Q: What does RPBE give for TaWO4 (space group Cmmm)?
A: The electronic density of states near the Fermi level (within about 0.2 eV) is 0.509 states/eV per atom.

Task: estimate the DFT-r2SCAN result for ordered Hf0.5Ti0.5O2 (space group Pc) (remark: doubtful: it includes the strain energy of another functional's geometry).
Answer: heat of formation -3.61 eV per atom
Measurements on HfTiO4 (orthorhombic alpha-PbO2 type, disordered, Pbcn) find a formation enthalpy of -2034 kJ/mol, or -3.513 eV/atom (powder, 298 K, oxide-melt solution calorimetry with tabulated oxide enthalpies).